crystal, symmetry, case, functional, calculated band gap [eV], measured
C40 tungsten disilicide, -, "ε_[11-20] = +1.6%, uniaxial", M06-HF, 4.81, "WSi2 (hexagonal, P6222): band gap 0.4 eV (film, thermal gap from intrinsic region above 800 K, metastable phase, sheet resistivity vs temperature)"
barium disilicide (BaSi2), "P6/mmm, no. 191", "ε_[11-20] = -0.5%, uniaxial", BEEF-vdW, 0.00, unstrained BaSi2 (Pnma): band gap 1.24 eV (diffuse reflectance)
Mg3STe2, "Imm2, no. 44", -, HSE06, 2.81, -
NiV2, "Fmmm, no. 69", -, HSEsol, 0.00, -